Simulation summary

In experiments on CH6BF4N3 (R3m) at ambient pressure, a = 7.452, c = 9.105 Å (diffraction). Within HSE06+D3, CH6BF4N3 in R3m (at 6 GPa) is found to have a lattice parameter a of 7.156 angstrom, a c-axis length of 7.482 angstrom, a D_calc of 2.205 g/cc, an average nearest-neighbor distance ⟨d_NN⟩ of 1.155 angstrom, a shortest F–neighbor distance in the first coordination shell of 1.379 angstrom and a first-shell F bond distance (max.) of 1.401 angstrom.

Sn3SSe3Te2 in P3m1 (P3m1 ordered phase, 25% dissimilar pairs) was studied in HSE06+D3(BJ), where its calculated band-gap energy equals 0.0 eV.

Within PBEsol, α-WP2 is found to have a N(E) within ~0.2 eV of E_F of 0.274 states/eV per atom.

Within HSEsol, hexagonal Co3N ((10-10) biaxial strain, ε = +1.6%) is found to have a calculated band-gap energy of 0.0 eV.

Within revTPSS, ScIn3S6 in R32 (R32 order with 38% unlike pairs) (remark: doubtful: it includes the strain energy of another functional's geometry) is found to have an energy per atom referenced to the R3 atomic arrangement of -0.093 meV per atom.

As measured, unstrained SiC (24-layer polytype, R3m) has a volume of 10.37 Å³/atom (diffraction). Within GFN1-xTB (tight binding), SiC in P3m1 (-1% uniaxial strain along [1-100]) is found to have a V/N of 11 Å3/atom.

Within HSE06, Ag3TeSe3Br in R3m is found to have a calculated minimum direct energy gap of 1.895 eV.

Within TASK, AlPS2Se2 in P1 is found to have a calculated band-gap energy of 2.4 eV.

chalcopyrite AgGaSe2 (under +1.12% shear between [001] and [110]) was studied in r²SCAN, where its median photon energy hν for optical transitions equals 4.837 eV, its energy relative to the unstrained structure equals 0.202 meV per atom and its shearing stress (τ) equals 0.239 GPa.

TaPt2Pd in Pmmn ((001) biaxial strain, ε = +0.8%) was studied in r²SCAN, where its first-shell Ta bond distance (max.) equals 2.831 angstrom and its out-of-plane strain normal to (001) equals -0.679 %.

MoO3-II was studied in r2SCAN+rVV10, where its shortest O–neighbor distance in the first coordination shell equals 1.674 angstrom and its first-shell O bond distance (max.) equals 1.942 angstrom.

A sheet of ordered SnSe0.75Te0.25 (isotropic in-plane strain of +2.25%) was studied in GW (G0W0 from r2SCAN), where its calculated minimum direct energy gap equals 2.318 eV.